With r2SCAN+rVV10, we obtain for BaPdBi in P2_13, no. 198 a net magnetic moment μ of 0.00 Bohr magnetons per atom.

With r2SCAN+U, we obtain for O3-type sodium chromite a net magnetic moment μ of 0.00 Bohr magnetons per atom.

With HSE06, we obtain for double perovskite Sr2LuBiO6 a computed VBM–CBM gap of 3.60 eV.

Experimentally, KAlF4 (P4/mbm) has a volume of 13.04 Å³/atom (diffraction). With r2SCAN, we obtain for potassium aluminum tetrafluoride (KAlF4) in P2_1/c, no. 14 an average volume per atom of 12.9 Å³ per atom.

With r2SCAN, we obtain for RbLiHfF6 in Pnma, no. 62 a static dielectric constant ε0 of 6.3.

Calculations on Na2Ca5I12 in C2/m, no. 12 (temperature: 300) with Boltzmann equation in PET-MAD, on a structure that the potential relaxed and DFT didn't yield a direction-averaged lattice thermal conductivity at 300 K from the phonon BTE with a machine-learning interatomic potential of 0.36 W/(m K), a highest principal lattice thermal conductivity at 300 K from the Peierls–Boltzmann equation with a machine-learned force field of 0.52 W/(m K), a phonon thermal conductivity κph in the direction where it is lowest, from the Boltzmann equation with an ML potential at 300 K of 0.16 W/(m K), a κL anisotropy (max/min) at 300 K from the phonon BTE with an ML potential of 3.26, an orientation-averaged phonon thermal conductivity at 300 K excluding phonon-isotope scattering (BTE with MLIP force constants) of 0.36 W/(m K) and a phonon ⟨Γ/ω⟩ at 300 K (MLIP, BTE) of 6.3 %.

With r2SCAN+rVV10, we obtain for AgScS2 in P-3m1, no. 164 (remark: without LO-TO splitting) a maximum zone-center phonon frequency (no LO-TO splitting) of 326 cm-1.

Calculations on MgSnS3 in R-3 with r2SCAN+rVV10 yield a net magnetic moment μ of 0.00 Bohr magnetons per atom.

With r2SCAN, we obtain for B2 ZrRh a net magnetic moment μ of 0.00 Bohr magnetons per atom.

With r2SCAN, we obtain for YMgAg in P-62m, no. 189 a computed VBM–CBM gap of 0.00 eV.

With r2SCAN+rVV10, we obtain for Zr2NbTc3 in P-3m1, no. 164 a theoretical density of 9.33 g/cm3, a ΔE vs. competing phases of 3 meV/atom, a crystal binding energy relative to isolated atoms of 6.86 eV/atom and a total density of states (TDOS) at EF of 0.82 per eV per atom.

Calculations on Sr3Cu2(CN2)N2 in P-4m2, no. 115 with HSE06 yield a computed VBM–CBM gap of 1.34 eV.

Calculations on lanthanum arsenate (LaAsO4) in P2_1/c, no. 14 (temperature: 300) with Boltzmann equation in PET-MAD, on a structure that the potential relaxed and DFT didn't yield a direction-averaged lattice thermal conductivity at 300 K from the phonon BTE with a machine-learning interatomic potential of 2.32 W/(m K), a highest principal lattice thermal conductivity at 300 K from the Peierls–Boltzmann equation with a machine-learned force field of 2.64 W/(m K), a phonon thermal conductivity κph in the direction where it is lowest, from the Boltzmann equation with an ML potential at 300 K of 2.12 W/(m K), a κL anisotropy (max/min) at 300 K from the phonon BTE with an ML potential of 1.24, an orientation-averaged phonon thermal conductivity at 300 K excluding phonon-isotope scattering (BTE with MLIP force constants) of 2.32 W/(m K) and a phonon ⟨Γ/ω⟩ at 300 K (MLIP, BTE) of 2.6 %.

Calculations on CaTaN2 in P6_3/mmc, no. 194 with r2SCAN yield a solar-weighted absorptance of a planar surface of 61 % and a daylight transmittance at a film thickness of 200 nm of 9 %.

Calculations on MoOClF in Immm, no. 71 with r2SCAN+rVV10 yield a computed VBM–CBM gap of 0.00 eV.

Calculations on RaAc2Te3S3 in Pmmn with r2SCAN+rVV10 yield a net magnetic moment μ of 0.00 Bohr magnetons per atom.

With r2SCAN, we obtain for chromium diphosphide (CrP2) in Pnnm, no. 58 a heat of formation of -0.42 eV/atom.

With r2SCAN, we obtain for YAuS2 in P-42_1m, no. 113 a net magnetic moment μ of 0.00 Bohr magnetons per atom.

Calculations on Lu3GaO6 in R-3 with r2SCAN yield a theoretical density of 8.99 g/cm3, a ΔE vs. competing phases of 27 meV/atom and a crystal binding energy relative to isolated atoms of 6.69 eV/atom.

Calculations on Li2IrGe in F-43m, no. 216 with PBEsol with the coupling to phonons yield a γ of 4.60 mJ/(mol K²).

With r2SCAN+D4, we obtain for HgNbVO6 in C2/m, no. 12 (remark: without LO-TO splitting) a maximum zone-center phonon frequency (no LO-TO splitting) of 952 cm-1.

With r2SCAN, we obtain for Lu2ZrF10 in C2/m a net magnetic moment μ of 0.00 Bohr magnetons per atom.

With r2SCAN+rVV10, we obtain for Si2PF11 in P3m1, no. 156 a heat of formation of -3.14 eV/atom.

Calculations on Pr2MgAu4Hg3 in R-3m, no. 166 with r2SCAN yield an average volume per atom of 23.0 Å³ per atom.